DFT results

Compound; Space group; Case; Theory; Remark; Computed min. direct gap [eV]; expt.
ScGa3O6; Cm; -; rSCAN; -; 3.461; -
Ta3SbN4O4; Cm; -; HSE06@PBE; -; 3.708; -
LaSb5O12; R-3m; -; HSE06@PBE; -; 4.737; -
Mg8S7Se; P3m1; +0.5% uniaxial strain along [0001]; PBEsol; -; 2.620; -
FeSi-type OsSi; P213; -; RPBE; -; 0.586; band gap 0.34 eV (cubic)
CuInC2O6; R-3; biaxial ε∥ = +1.5%, (0001) plane; PBEsol; -; 0.189; -
Zr2GeSiO8; Cmmm; -; PBEsol; -; 1.266; -
InGa2B3N6; P3m1; -; PBE; -; 0.624; -
Al2NP; P3m1; biaxial ε∥ = -3%, (0001) plane; B3LYP; -; 0.412; -
InGaZnO4; R3m; ε_[0001] = -4.5%, uniaxial; PBEsol; -; 1.286; unstrained InGaZnO4 (R-3m): band gap 3.5 eV (single crystal)
Sn2SSe; -; 2D sheet; AM05; -; 1.287; -
PbGeP2; P3m1; -; PBE0; -; 1.621; -
HfZr3O8; P-4m2; -0.8% biaxial strain in the (001) plane; rev-vdW-DF2; -; 4.170; -
KLaZr2O6; I-42m; at 3 GPa; HSE06; -; 5.535; -
Ba2SiN2Cl2; C2/m; pressurized to 2 GPa; PBEsol; -; 3.209; -
Hf2SnS6; P-3m1; -; PBE+D3(BJ); -; 1.626; -
paraelectric LiNbO3; -; -; PBE0@PBE; -; 5.268; LiNbO3 (R3c): smallest direct gap 4.12 eV (optical absorption)
Ba3Al2TiO8; Cm; biaxial ε∥ = +0.5%, (001) plane; r2SCAN; -; 2.837; -
MoWS4; -; sheet; HSE06@PBE; -; 2.426; -
Al3GaO6; Cm; biaxial ε∥ = -3%, (010) plane; HSE06@PBE; -; 6.237; Al3GaO6 (alloy, R-3c): band gap 7.88 eV (film, XPS energy-loss onset)
KBiZr2O6; Amm2; -; r2SCAN; -; 4.329; -
CaMgAsI; Pmm2; -; GW (G₀W₀@PBE); -; 2.338; -
GeS2; P42/nmc; (001)-plane biaxial strain: -4.5%, cell clamped out of plane; PBE+D3(BJ); -; 1.653; -
GeSiO4; I41md; -; GW (G₀W₀@PBE); -; 5.898; -
Mg2STe; P4/mmm; pressurized to 2 GPa; PBEsol; -; 1.263; -
SrCa3Zn2N4; Amm2; biaxial ε∥ = -0.75%, (001) plane; PBEsol; -; 0.827; -
CdInAlO4; Imma; -; vdW-DF-cx; -; 1.347; -
Al2PCl2Br; P2/m; shear strain of +3% between the [001] and [010] directions; HSEsol; doubtful: the cell may not be fully relaxed; 2.680; -
Zn3TeO6; R3; -; HSE06@PBE; -; 3.097; -
MgHg3S4; Amm2; on the lattice of MgCd3S4; PBE; doubtful; 0.184; -
orthorhombic ZnSiN2; Pna21; -; HSE06@PBE; -; 4.973; -
ZnCdNb2O7; Imma; -; PBEsol; -; 2.038; -